Simulation summary

* Ti2Co (I4/mmm): GGA-PBE formation energy -0.29 eV per atom
* PH4F (#160): r2SCAN+D4 formation energy -0.50 eV per atom
* CoTeO3 (#62): r2SCAN+U+rVV10 formation energy -1.21 eV per atom
* KFeAlH6 (F-43m), no spin: GGA-PBE formation energy 0.16 eV per atom
* Cs4Cu2Cd5Se8 (#111): r2SCAN+rVV10 formation energy -0.91 eV per atom
* Nb2MoPt (#40): r²SCAN formation energy -0.35 eV per atom
* RbLiMn2P2 (#129): r2SCAN+rVV10 formation energy -0.70 eV per atom
* KCu3NiO6 (#166): r²SCAN formation energy -0.93 eV per atom
* ThIrAs (#216): GGA-PBE formation energy -0.86 eV per atom
* Ra2PbFeO6 (#107): r²SCAN formation energy -1.96 eV per atom
* Mg2ZnNi3O6 (#12): r²SCAN formation energy -1.83 eV per atom
* SrGaGe (#187): r²SCAN formation energy -0.61 eV per atom
* orthorhombic ZnCl2: r²SCAN formation energy -1.38 eV per atom [observed: formation enthalpy -415.1 kJ/mol (at 298 K)]
* Cs2Sn2IBr5 (#127): r2SCAN+rVV10 formation energy -1.30 eV per atom
* NbBr3Cl (Cc), no spin: r2SCAN+D4 formation energy -1.16 eV per atom
* Sr2MnOsO6 (#87): r²SCAN formation energy -2.33 eV per atom